DFT results

## orthorhombic Ni$_{12}$LaB$_{6}$ (Cmc2$_{1}$, #36)
revPBE results
cell parameter a: 9.671 Å
lattice constant b: 7.461 Å
cell parameter along the c axis: 11.159 Å
experiment: a = 9.598, b = 7.414, c = 11.075 Å (diffraction, on the paper's own axes)

## orthorhombic AlLa (Cmcm, #63)
rVV10 results
cell parameter a: 9.539 Å
lattice constant b: 7.766 Å
cell parameter along the c axis: 5.787 Å

## cubic IrZr (Pm$\bar{3}$m, #221)
vdW-DF2 results
cell parameter a: 3.384 Å
experiment: a = 3.318 Å (B2)

## tetragonal MoVO$_{5}$ (P4/n, #85)
HSE06+D3 results
remark: D3 may have made this false
cell parameter a: 6.539 Å
cell parameter along the c axis: 4.263 Å
experiment: a = 6.608, c = 4.265 Å

## α-KHF$_{2}$
revPBE+D3 results
cell parameter a: 5.752 Å
cell parameter along the c axis: 6.931 Å
experiment: a = 5.681, c = 6.824 Å (tetragonal)

## tetragonal BiOCl (P4/nmm, #129)
B3LYP results
remark: it relaxed far from the starting structure
cell parameter a: 3.909 Å
cell parameter along the c axis: 8.863 Å
experiment: a = 3.883, c = 7.347 Å (tetragonal)

## orthorhombic SmCsGeSe$_{4}$ (P2$_{1}$2$_{1}$2$_{1}$, #19)
optB86b-vdW results
cell parameter a: 6.704 Å
lattice constant b: 7.085 Å
cell parameter along the c axis: 18.276 Å
experiment: a = 6.707, b = 7.067, c = 18.334 Å (298 K, diffraction, on the paper's own axes)

## rock-salt LaN (Fm-3m)
rVV10 results
cell parameter a: 5.344 Å
experiment: a = 5.305 Å (B1)